DFT results

Task: estimate the AM05 result for tetragonal TaScO4 [I-4m2, No. 119] (ε = +3% along [100], all other strain components zero).
Answer: hole mass (harmonic mean over directions) 3.024 m_e, energy relative to the unstrained cell 13.45 meV/atom and uniaxial stress, positive in tension 10.40 GPa

Task: estimate the DFT-LDA result for trigonal CdPbTe2 [P3m1, No. 156] (pressurized to 1 GPa).
Answer: hole mass (harmonic mean over directions) 0.382 m_e

Task: estimate the DFT (PBEsol) result for tetragonal Zr2PbCaO6 [P4/mmm, No. 123] (remark: doubtful).
Answer: hole mass (harmonic mean over directions) 1.786 m_e

Q: What does WC give for GeSi9 [R3m]?
A: The hole mass (harmonic mean over directions) is 0.195 m_e.

Task: estimate the rSCAN result for thortveitite-type In2Ge2O7 [C2/m].
Answer: hole mass (harmonic mean over directions) 1.413 m_e

Task: estimate the DFT (PBEsol) result for cubic BaSnO3 [Pm-3m] (remark: doubtful).
Answer: hole mass (harmonic mean over directions) 0.965 m_e

Q: What does DFT (PBEsol) give for rhombohedral NbBiLi2O6 [R-3, No. 148]?
A: The hole mass (harmonic mean over directions) is 1.993 m_e.

Q: What does DFT (PBEsol) give for tetragonal Ti2ZrSr3O9 [P4/mmm, No. 123]?
A: The hole mass (harmonic mean over directions) is 1.401 m_e.

Task: estimate the SCAN result for rhombohedral Al2MgS2Se2 [R-3m, No. 166] ((0001) biaxial strain, ε∥ = -2.4%, ε⊥ = 0).
Answer: hole mass (harmonic mean over directions) 0.920 m_e

Task: estimate the DFT (PBE) result for monoclinic Li4SiCS6 [C2, No. 5].
Answer: hole mass (harmonic mean over directions) 1.077 m_e

Q: What does TASK give for NaMnBi [P4/nmm] (+1.5% biaxial strain in the (110) plane, other dimensions held)?
A: The hole mass (harmonic mean over directions) is 0.316 m_e and the largest spin moment on one atom is 4.352 μB.
When unstrained NaMnBi (P4/nmm) is measured, the ordered moment is 4.5 μB (for Mn, give or take 0.1, at 16 K, by neutron diffraction).

Task: estimate the PW91 result for an isolated sheet of W2S3Se (in-plane εxx = εyy = +4%).
Answer: hole mass (harmonic mean over directions) 1.347 m_e

Task: estimate the DFT (PBE) result for Li2TaNbO6 [R3].
Answer: hole mass (harmonic mean over directions) 2.135 m_e

Task: estimate the DFT (PBEsol) result for rhombohedral VTlC2 [R3m, No. 160].
Answer: hole mass (harmonic mean over directions) 0.586 m_e

Q: What does GFN1-xTB (tight binding) give for WMo3Se8 [Imm2] (-0.8% biaxial strain in the (010) plane)?
A: The hole mass (harmonic mean over directions) is 1.333 m_e.

Task: estimate the r2SCAN meta-GGA result for monoclinic RuO4 [C2/c, No. 15] ((100) biaxial strain, ε∥ = +1.5%, ε⊥ = 0) (remark: doubtful).
Answer: hole mass (harmonic mean over directions) 4.335 m_e